First-principles data

According to PBEsol, InAs (-3% isotropic strain within the (001) plane) has a lowest ω$_{opt}$(Γ) (< 0 if imaginary) of 213.8 cm⁻¹. According to PBE, CaTiO$_{2}$Se (space group P4/mmm) has a lowest ω$_{opt}$(Γ) (< 0 if imaginary) of -326.8 cm⁻¹. At the PBEsol level, C15 YAl$_{2}$ (in the LuAl$_{2}$ lattice) shows a lowest ω$_{opt}$(Γ) (< 0 if imaginary) of 171.1 cm⁻¹. According to PBEsol, Al4PAs3 (space group Pm) has a lowest ω$_{opt}$(Γ) (< 0 if imaginary) of 68.91 cm⁻¹. According to PET-OMat-S (machine-learned potential), TaGe$_{2}$ (space group I4/mmm) has a lowest ω$_{opt}$(Γ) (< 0 if imaginary) of 144.8 cm⁻¹. At the PET-OMat-S (machine-learned potential) level, Pb$_{6}$Se$_{3}$TeS$_{2}$ (space group P2) shows a lowest ω$_{opt}$(Γ) (< 0 if imaginary) of -40.36 cm⁻¹. At the PBEsol level, HfTi2Nb3N6 (space group C2/m) shows a lowest ω$_{opt}$(Γ) (< 0 if imaginary) of 83.39 cm⁻¹. According to SevenNet-0 (machine-learned potential), AuScSe$_{2}$ (space group P3m1) (remark: doubtful: it relaxed to a cell whose proportions differ from the given one's by over 8%) has a lowest ω$_{opt}$(Γ) (< 0 if imaginary) of 45.35 cm⁻¹. At the LDA level, LaAgO$_{2}$ (space group R-3m) (+1% strain applied along the [0001] axis) shows a lowest ω$_{opt}$(Γ) (< 0 if imaginary) of 87.24 cm⁻¹. At the rVV10 level, SnO (space group Pmn2$_{1}$) shows a lowest ω$_{opt}$(Γ) (< 0 if imaginary) of 93.07 cm⁻¹. At the r2SCAN level, Al$_{5}$PAs$_{3}$Sb (space group R3m) shows a lowest ω$_{opt}$(Γ) (< 0 if imaginary) of 47.99 cm⁻¹. At the PET-OMAD-S+D3(BJ) (machine-learned potential) level, Ga$_{2}$SeS (space group R3m) shows a lowest ω$_{opt}$(Γ) (< 0 if imaginary) of 56.73 cm⁻¹. According to PET-OMat-S (machine-learned potential), hcp Ag (space group P63/mmc) (-1.5% biaxial strain in the (0001) plane) has a lowest ω$_{opt}$(Γ) (< 0 if imaginary) of 60.49 cm⁻¹. At the PBEsol level, CuPt-ordered Ga2AsSb (space group R3m) shows a lowest ω$_{opt}$(Γ) (< 0 if imaginary) of 46.80 cm⁻¹. According to LDA, MgO (space group Fm-3m) (-2.4% uniaxial strain along [111]) has a lowest ω$_{opt}$(Γ) (< 0 if imaginary) of 426.3 cm⁻¹, a mean electronic dielectric constant ε$_{∞}$ of 3.083, a n$_{avg}$ (long-wavelength limit, mean over directions) of 1.756 and a birefringence (n$_{e}$ − n$_{o}$) of -0.011. Experimentally, unstrained MgO (periclase, Fm-3m) has a refractive index of 1.73 (single crystal, visible). Experimentally, unstrained MgO (rocksalt, Fm-3m) has an electronic permittivity of 2.95 (single crystal, 295 K, infrared reflectance). At the PBEsol level, rutile (TiO$_{2}$) (-1.5% isotropic strain within the (001) plane) shows a lowest ω$_{opt}$(Γ) (< 0 if imaginary) of 81.16 cm⁻¹.